Within DFT (r2SCAN), ZnMoO4 (zinc molybdate) (No. 227) is found to have a mean atomic volume of 13.1 Å³ per atom. Experiment gives ZnMoO4 (P-1) a volume of 14.27 Å³/atom (diffraction).